| crystal | symmetry | system | theory | result | expt. |
|---|---|---|---|---|---|
| In2SeS | P-6m2 | +0.75% biaxial strain in the (0001) plane | PBE+D3(BJ) | theoretical energy gap 0.38 eV | - |
| Al₂GaP₂N | Imm2 | - | r2SCAN | ΔHf -0.63 eV/atom | - |
| wurtzite AlAs | P63mc | - | PBE | reciprocal of the direction-averaged inverse hole effective mass 0.273 m0; Voigt–Reuss–Hill shear modulus 38.43 GPa; Young's modulus E in the Hill approximation 96.85 GPa; second-order elastic constant C11 123.7 GPa; second-order elastic constant C12 45.24 GPa | AlAs (F-43m): shear modulus 44 GPa, Young's modulus 116 GPa |
| Ta2Mo3Co3 | Amm2 | at 10 GPa | PBE | lattice parameter along the a axis 4.327 Å; unit-cell parameter b 5.157 Å; c-axis lattice parameter 10.01 Å; mass per unit volume 12.29 g/cm^3; avg. NN distance rNN 2.554 Å; minimum first-shell coordination distance d_min of Co 2.543 Å | - |
| smithsonite (ZnCO₃) | - | (101̄0) biaxial strain, ε = -1% | PBE | theoretical smallest direct gap 4.573 eV | - |
| VOS | Pmn2₁ | - | r2SCAN+rVV10 | total magnetic moment per atom 0.33 μ_B/atom | - |
| wurtzite CdO | - | (0001) biaxial strain, ε = +2% | WC | volume 15.9 Å³/atom | unstrained CdO (Fm-3m): volume 12.95 Å³/atom (diffraction) |
| SnFe₃ | Fm3̄m | - | PBEsol | second-order elastic constant C12 160.7 GPa; second-order elastic constant C44 110.3 GPa; largest local spin magnetic moment μ_spin 2.554 μ_B; polycrystalline Poisson's ratio ν (Hill average) 0.368 | SnFe3 (P63/mmc): ordered moment 2.27 μB (single crystal, for Fe, 2 K, SQUID saturation magnetisation per Fe) |